First-principles data

With r²SCAN+rVV10, we obtain for CdRuBr₆ [P312] a volume per atom of 29.1 Å³ per atom.

Measurements on YbGa (P4/mmm) find a volume of 22.97 Å³/atom (diffraction). With r2SCAN, we obtain for YbGa [Cmcm] a volume per atom of 24.0 Å³ per atom.

With HSE06, we obtain for silver(I) tungstate (Ag₂WO₄) [Fmm2] a volume per atom of 14.4 Å³ per atom.

Experimentally, HgAs2O6 (P-31m) has a volume of 11.28 Å³/atom (293 K, diffraction). With HSE06, we obtain for HgAs₂O₆ [P3̄1m] a volume per atom of 11.4 Å³ per atom.

With r2SCAN, we obtain for beta″-MgAl₃ (NM calculation) a volume per atom of 17.3 Å³ per atom.

With r2SCAN, we obtain for Li₂Cu₄AlSi [P4/mmm] a volume per atom of 12.0 Å³ per atom.

With r²SCAN+rVV10, we obtain for Mn2Cl5 [C2/m] a volume per atom of 22.7 Å³ per atom.

With r2SCAN, we obtain for NiAl₂S₄ [P3m1] a volume per atom of 19.2 Å³ per atom.